Computed values

Crystal  Space group  expt.  Theory  Remark  Mean atomic volume [A^3/atom]
Bi1 Se2  C2/m, No. 12  -  r²SCAN+D3(BJ)  -  27.8
Ag6 Sb1 Sn1  P6̄m2, No. 187  -  r²SCAN+rVV10  -  18.8
VRuTe3  R-3  -  GGA-PBEsol  -  22.4
Pb6 S1 Se5  C2/m, No. 12  -  HSE  -  28.9
Mg1 Zr2  C2/m, No. 12  -  GGA-PBEsol  doubtful: it relaxed to a cell whose proportions differ from the given one's by over 8%  22.7
Ba2 Li3 N4 Nb1  C2/c, No. 15  -  GGA-PBEsol  -  14.9
In3 Ir2 Mg3 Pt1  P6̄2m, No. 189  -  GGA-PBEsol  -  17.4
Cu2 V1  I4/mmm, No. 139  -  PET-OMat-S (machine-learned potential)  -  12.3
Al4 As5 Ga6 P3 Sb2  C2, No. 5  -  HSE  -  23.2
Cs2 H6 Mn1 Na1  P3̄m1, No. 164  -  GGA-PBEsol  -  18.5
Ru1 Zn3  I4/mmm, No. 139  volume 13.80 Å³/atom (293 K, diffraction)  r²SCAN  -  13.4
Co1 V8  I4/mmm, No. 139  -  r²SCAN+rVV10  -  12.7
Au1 Ba2 Rh1 Sr2  P4̄m2, No. 115  -  r²SCAN  -  37.1
Mo5 Nb1 Ta1 Ti1  Fmm2, No. 42  -  GGA-PBEsol  -  15.8
Zr3TaS8  R-3m  -  r²SCAN+D3(BJ)-ATM  -  22.3
Ni2 Pt1  Cmcm, No. 63  -  r²SCAN  -  12.3
As1 Pd1 Rh1  P4/nmm, No. 129  -  r²SCAN+D3(BJ)-ATM  -  15.4
Na2YScSe4  P2/m  -  GGA-PBEsol  -  23.7
Bi8 O8 S1 Te3  P4/mmm, No. 123  -  r²SCAN  -  19.8
CoPt4  R-3m  -  PET-OMat-S (machine-learned potential)  -  14.8
ZnCdGe2N4  Pc  -  SevenNet-0 (machine-learned potential)  -  12.7
La2Ru4Al3InB2  I4mm  -  GGA-PBEsol  -  16.9
Al5 In3 Se8  Cm, No. 8  -  rev-vdW-DF2  -  26.8
Cu3 Nb1 Ni1 Ti3  Pmm2, No. 25  -  GGA-PBEsol  -  13.9